Calculated properties

When L10 CoPt (-0.75% biaxial strain in the (001) plane) is calculated with DFT-LDA, the volume per atom is 12.5 Å3/atom. As measured, unstrained CoPt (P4/mmm) has a volume of 13.34 Å³/atom (diffraction).
When Zr3HfO8 (space group Pmm2) is calculated with r2SCAN meta-GGA, the volume per atom is 11.2 Å3/atom.
When titanium monoselenide (space group P6₃/mmc, hexagonal) (on the lattice of TiPo) is calculated with DFT-LDA, the lowest zone-center optical phonon frequency (negative if imaginary) is -70.36 cm⁻¹.
When AsTe (space group Fm3̄m, cubic) (+3.6% shear strain between [001] and [110]) is calculated with SCAN, the average DOS within approximately ±0.2 eV of the Fermi level is 0.484 states/eV per atom and the mean magnitude of the group velocity on the Fermi surface is 16.16 10⁵ m/s.